Computed values

Compound & Space group & System & Functional & Remark & Result & lab value \\
\hline
InGaS2 & P-6m2, No. 187 & - & PBE+D3(BJ) & - & volume 23.9 Å³/atom & - \\
V & Im-3m, No. 229 & - & WC & - & density of states within about 0.2 eV of the Fermi level 1.718 states/eV per atom; mean Fermi velocity 4.088 10⁵ m/s; Drude plasma energy (mean over directions) 8.453 eV; resistivity times mean free path, ρλ (mean over directions) 3.350 10⁻¹⁶ Ω m² & plasma energy = 4.9 eV (295 K, Drude fit) \\
Mg2Pb3Se5 & I4/mmm, No. 139 & -1.6% axial strain in the [100] direction & optB88-vdW & - & computed smallest direct gap 0.639 eV & - \\
AuBiCl4 & C2/m, No. 12 & - & PBE+D3(BJ) & - & electron effective mass 0.71 m_e & - \\
Ga3Al2Sb5 & R3m, No. 160 & - & PET-MAD-S 1.6 (machine-learned potential) & - & volume 29.2 Å³/atom & - \\
NaO & P-62m, No. 189 & - & DFT (PBEsol) & - & lattice constant a 6.201 Å; lattice constant c 4.437 Å; density 2.629 g/cm³; mean distance to the nearest neighbour 1.940 Å & a = 6.22, c = 4.47 Å, density = 2.6 g/cm³ (hexagonal) \\
Cs2MoNaF6 & Fm-3m, No. 225 & +2.4% (111) biaxial strain & DFT (PBEsol) & - & computed band gap 1.92 eV & - \\
CdZnO2 & Cm, No. 8 & -2% (001) biaxial strain & DFT (PBEsol) & - & lattice constant a 17.21 Å; lattice constant b 3.293 Å; lattice constant c 6.086 Å; density 6.347 g/cm³; mean distance to the nearest neighbour 2.019 Å; shortest distance from Zn to its first shell of neighbours 1.952 Å & - \\
ZrSiC2 & P63mc & - & MACE-MPA-0 (machine-learned potential) & - & shear modulus (Hill average) 34.41 GPa; Young's modulus (Hill average) 95.74 GPa; elastic constant C11 202.7 GPa; elastic constant C12 119.8 GPa; elastic constant C13 113.5 GPa; elastic constant C33 221.2 GPa & - \\
ZrSnTe4 & P-3m1, No. 164 & +1% (0001) biaxial strain & r2SCAN+D3(BJ) & - & computed band gap 0.00 eV & - \\
HfRhGe & P-62m, No. 189 & +2.25% (0001) biaxial strain & DFT (r2SCAN) & - & strain normal to the (0001) plane -2.736 % & - \\
Ga2Al3P5 & I-4m2, No. 119 & at 4.5 GPa & BLYP+D3(BJ) & - & computed band gap 1.72 eV & - \\
Sn3Pb3C4Ge2 & P3m1, No. 156 & at 3 GPa & DFT (r2SCAN) & - & density of states within about 0.4 eV of the Fermi level 0.176 states/eV per atom & - \\
AgLiTa2O6 & R3 & - & MACE-MPA-0 (machine-learned potential) & - & elastic constant C44 57.68 GPa; Poisson's ratio (Hill average) 0.258; longitudinal speed of sound in a polycrystal 4.990 km/s; transverse speed of sound in a polycrystal 2.849 km/s; elastic Debye temperature 412.6 K & - \\
Ti4Ir7Ge6 & Im-3m, No. 229 & - & PET-OMat-S (machine-learned potential) & - & longitudinal speed of sound in a polycrystal 4.984 km/s; transverse speed of sound in a polycrystal 2.621 km/s; elastic Debye temperature 350.2 K & - \\
ScAl3N4 & P3m1, No. 156 & at 16 GPa & DFT (PBEsol) & - & lowest optical phonon at the zone centre (negative if imaginary) 113.1 cm⁻¹; mean electronic relative permittivity 5.273; long-wavelength refractive index (mean over directions) 2.296; birefringence (extraordinary less ordinary index) -0.012 & - \\
TiWO5 & Amm2, No. 38 & +1.6% axial strain in the [010] direction & MACE-MPA-0 (machine-learned potential) & - & volume 13.7 Å³/atom & - \\
ZrHf3Si4 & Pmm2 & at 9 GPa & DFT (PBE) & - & computed band gap 0.00 eV & - \\
L12 YAl3 & - & - & DFT-LDA & - & density of states within about 0.2 eV of the Fermi level 0.303 states/eV per atom; mean Fermi velocity 7.990 10⁵ m/s & - \\
PtCdS2 & P4/mmm, No. 123 & - & MACE-MPA-0 (machine-learned potential) & - & volume 18.5 Å³/atom & - \\
CuMnSb & I-4m2, No. 119 & -3% axial strain in the [100] direction & DFT (PBE) & - & magnetic moment 0.00 μB/atom & - \\
Bi2RuFeO6 & R3, No. 146 & -1.2% (0001) biaxial strain & MACE-MPA-0 (machine-learned potential) & - & energy relative to the unstrained cell 2.252 meV/atom; mean in-plane stress, positive in tension -2.442 GPa & - \\
FeBr3 & R-3, No. 148 & +2.4% (0001) biaxial strain & r2SCAN+rVV10 & - & largest spin moment on one atom 3.914 μB; energy relative to the unstrained cell 5.840 meV/atom; mean in-plane stress, positive in tension 1.397 GPa & unstrained FeBr3 (R-3): ordered moment = 4.9 μB (single crystal, for Fe, 4.8 K, single-crystal neutron diffraction) \\
chalcopyrite LiGaTe2 & - & - & DFT (r2SCAN) & - & hole mass (harmonic mean over directions) 0.363 m_e; melting point 951.8 K & melting point = 940 K (conventional and high-speed thermal analysis with static tensimetry) \\
Si5GeN8 & Cc, No. 9 & -2.4% axial strain in the [100] direction & DFT (r2SCAN) & - & hole mass (harmonic mean over directions) 1.476 m_e; energy relative to the unstrained cell 6.736 meV/atom; uniaxial stress, positive in tension -8.141 GPa & - \\
TiTaO4 & P-4m2 & - & DFT (PBE) & - & lattice constant a 3.492 Å; lattice constant c 5.179 Å; density 7.697 g/cm³; mean distance to the nearest neighbour 1.982 Å & - \\
perovskite CaTiO3 & Pnma, No. 62 & - & DFT (PBEsol) & - & computed band gap 2.46 eV & band gap = 3.6 eV (approximate) \\
ScGa3O6 & Cm, No. 8 & - & SCAN & doubtful: it includes the strain energy of another functional's geometry & formation energy -2.47 eV/atom & - \\
ScIn2N3 & Cmc21, No. 36 & +1% axial strain in the [001] direction & DFT (PBEsol) & - & energy relative to the unstrained cell 0.515 meV/atom; uniaxial stress, positive in tension 1.067 GPa & - \\
HfTi3O8 & P2/m, No. 10 & -1.5% (100) biaxial strain & r2SCAN+rVV10 & - & computed smallest direct gap 2.538 eV & - \\
SiGe & P3m1, No. 156 & +1% axial strain in the [1-100] direction & GFN1-xTB (tight binding) & - & volume 23.3 Å³/atom & - \\
wurtzite GaSb & P63mc, No. 186 & - & DFT (PBE) & doubtful & shear modulus (Hill average) 27.83 GPa; Young's modulus (Hill average) 69.17 GPa; elastic constant C11 84.45 GPa; elastic constant C12 30.89 GPa; elastic constant C13 17.67 GPa; elastic constant C33 101.8 GPa & GaSb (F-43m): shear modulus = 34.2 GPa (isotropic average of measured elastic constants), Young's modulus = 85 GPa (polycrystal, 298 K) \\